Calculated properties

Q: What does GGA-PBEsol give for GaIn₂P₃ [I4̄m2, No. 119]?
A: The calculated min. direct gap is 0.764 eV.

Q: What does r²SCAN give for InBN₂ [P4̄m2, No. 115] ((001) biaxial strain, ε = -1%)?
A: The calculated min. direct gap is 1.093 eV.

Q: What does TASK give for CsLaS₂ [R3̄m, No. 166]?
A: The calculated min. direct gap is 4.031 eV.

Q: What does r²SCAN give for beta-cristobalite silicon(IV) oxide [I4̄2d, No. 122] (uniaxial strain ∥ [001]: -2%)?
A: The calculated min. direct gap is 6.409 eV.
In the lab, unstrained SiO2 (P42/mnm) shows an optical gap of 8.75 eV (single crystal, 290 K, optical absorption threshold).

Q: What does GW (G₀W₀@PBE) give for rock-salt lead monotelluride?
A: The calculated min. direct gap is 1.066 eV.
As measured, PbTe (Fm-3m) has a smallest direct gap of 0.32 eV (rocksalt, 300 K, direct).

Q: What does GW (G₀W₀@PBEsol) give for ZrPdSi [F-43m]?
A: The calculated min. direct gap is 1.752 eV.

Q: What does PBEsol+D3(BJ) give for GePbC₂ [P4̄m2, No. 115]?
A: The calculated min. direct gap is 0.585 eV.

Task: estimate the HSE06+D3(BJ) result for strontiofluorite (strontium difluoride) (at 10 gigapascals).
Answer: calculated min. direct gap 9.868 eV

Task: estimate the GW (G₀W₀@PBE) result for diamond (carbon) (uniaxial strain ∥ [001]: +1.6%).
Answer: calculated min. direct gap 7.179 eV
In the lab, unstrained C (diamond, Fd-3m) shows a smallest direct gap of 7.12 eV (single crystal, 133 K, reflectance).

Q: What does GW (G₀W₀@PBE) give for ordered In₀.₂₅Ga₀.₅Al₀.₂₅P [P4̄m2, No. 115]?
A: The calculated min. direct gap is 1.993 eV.

Q: What does GGA-PBE give for HfNiGe [F4̄3m, No. 216] ((001) biaxial strain, ε = -2.4%)?
A: The calculated min. direct gap is 1.152 eV.

Q: What does GLLB-SC give for Ga2AlN3 [P3m1] (+2% biaxial strain in the (0001) plane, other dimensions held)?
A: The calculated min. direct gap is 3.485 eV.
As measured, Ga2AlN3 (alloy, P63mc) has a band gap of 4.09 eV (film, photoluminescence peak).

Task: estimate the GGA-PBE result for BN [F-43m] (+3% biaxial strain in the (001) plane, other dimensions held).
Answer: calculated min. direct gap 8.262 eV
When BN (hexagonal (layered), P63/mmc) is measured, the smallest direct gap is 6.42 eV (film, 300 K, photocurrent excitation spectroscopy).

Q: What does PBE0 give for CsCl-type caesium bromide?
A: The calculated min. direct gap is 6.421 eV.
In the lab, CsBr (Pm-3m) shows a band gap of 7.3 eV.

Q: What does GGA-PBEsol give for matlockite-type SrFCl?
A: The calculated min. direct gap is 5.727 eV.

Q: What does optB86b-vdW give for BeCdSSe [P3m1, No. 156] ((0001) biaxial strain, ε = -2.25%)?
A: The calculated min. direct gap is 0.631 eV.

Task: estimate the GGA-PBEsol result for KZnP [P-6m2] (on the lattice of KZnAs).
Answer: calculated min. direct gap 0.676 eV

Task: estimate the HSE06@PBE result for AlSb [F-43m] (+1.5% uniaxial strain along [111]).
Answer: calculated min. direct gap 2.109 eV
When unstrained AlSb (zincblende, F-43m) is measured, the smallest direct gap is 2.39 eV (0 K).

Task: estimate the GGA-PBE result for rhombohedral germanium(II) telluride ((0001) biaxial strain, ε = -2%).
Answer: calculated min. direct gap 0.745 eV

Q: What does PBE0@PBE give for lithium fluoride [Fm3̄m, No. 225] ((111) biaxial strain, ε = +1%)?
A: The calculated min. direct gap is 12.09 eV.
Measurements on unstrained LiF (Fm-3m) find a band gap of 14.2 eV (bulk).

Task: estimate the LDA result for rock-salt TlCl [Fm-3m].
Answer: calculated min. direct gap 1.696 eV
As measured, TlCl (Pm-3m) has a smallest direct gap of 3.42 eV.

Task: estimate the B3LYP result for ordered Sc₀.₅Al₀.₅N [P4/mmm, No. 123].
Answer: calculated min. direct gap 2.288 eV

Q: What does GW (G₀W₀@PBEsol) give for trilithium antimonide [Fm3̄m, No. 225] (uniaxial strain ∥ [110]: -1.6%)?
A: The calculated min. direct gap is 3.250 eV.
Experiment gives Li3Sb (Fm-3m) a smallest direct gap of 3.1 eV (film, optical).

Task: estimate the HSE06@PBE result for calcite calcium carbonate.
Answer: calculated min. direct gap 7.397 eV

Task: estimate the HSE06@PBE result for hexagonal cadmium(II) telluride (at 3 gigapascals).
Answer: calculated min. direct gap 1.600 eV
In the lab, CdTe (P63mc) shows a band gap of 1.47 eV (film, UV-Vis absorption).

Q: What does GW (G₀W₀@PBE) give for half-Heusler YNiBi?
A: The calculated min. direct gap is 1.051 eV.

Task: estimate the GGA-PBEsol result for SrMg₂N₂ [P3̄m1, No. 164] ((0001) biaxial strain, ε = +1.6%).
Answer: calculated min. direct gap 1.718 eV

Task: estimate the GW (G₀W₀@PBE) result for zinc-blende AlP [F-43m] (+0.5% biaxial strain in the (001) plane).
Answer: calculated min. direct gap 4.087 eV
Experimentally, unstrained AlP (F-43m) has a smallest direct gap of 3.6 eV (298 K).

Task: estimate the HSE06@PBE result for rock-salt strontium monosulfide [Fm3̄m, No. 225].
Answer: calculated min. direct gap 3.997 eV
When it is measured, the smallest direct gap is 4.83 eV (NaCl structure, 2 K, at X).

Task: estimate the TPSS result for Al3P2As [Imm2].
Answer: calculated min. direct gap 1.641 eV

Task: estimate the HSE06@PBE result for zinc-blende aluminium arsenide (-3% axial strain along [111] at fixed cross-section).
Answer: calculated min. direct gap 2.811 eV
When unstrained AlAs (zincblende, F-43m) is measured, the smallest direct gap is 3.02 eV (300 K, earlier measurement quoted from literature).

Task: estimate the GW (G₀W₀@PBE) result for InB₃N₄ [P4̄3m, No. 215] ((001) biaxial strain, ε = -0.75%).
Answer: calculated min. direct gap 4.528 eV